crystal, space group, case, method, remark, result, lab value
W2MoVO8, Cmmm, -, r²SCAN, -, volume per atom 11.0 Å³/atom, -
Cu3In, P63/mmc, -, HSE06, doubtful: it includes the strain energy of another functional's geometry, formation enthalpy -0.05 eV per atom, -
ZrNi6Si4, P-6m2, "substitutional tin on the silicon site (6-fold site), on 1 of 12 sublattice sites", r²SCAN, -, cell parameter a 6.595 Å; lattice parameter c 3.616 Å; average distance from the dopant site to its 6 nearest neighbors 2.493 Å; relative variation of the volume per atom 2.569 %, -
SrAl2O4, P63, -, HSE06, -, theoretical largest energy gap near the Fermi level 5.820 eV; theoretical HOMO-LUMO energy gap ΔEHL 5.820 eV, SrAl2O4 (P21): optical gap 6.5 eV (onset of fundamental absorption in VUV spectra)
Fe2P2O7, C2/m, "(010) surface, 12.0 Å film", PBEsol, -, specific surface energy 0.40 J/m², -
Zr3Se4, C2/m, "(110) surface, 10.4 Å film", PET-MAD-S 1.6 (machine-learned potential), -, specific surface energy 0.77 J/m², -
GaAl6P4As3, Imm2, "neutral gallium on the phosphorus site (site 2 of 2), 28 atoms per supercell", r²SCAN, "doubtful: the moment doesn't fit the electron count, so bands are partly filled on this k-mesh", total magnetization of the cell 1.833 μ_B; maximum local spin moment 0.325 μ_B, -
Rh3Co4, R-3m, -, PBEsol, -, "near-Fermi-level density of states (DOS, window half-width ≈ 0.2 eV) 1.392 states/eV per atom; spin polarization near EF -17.47 %; maximum local spin moment 1.787 μ_B", -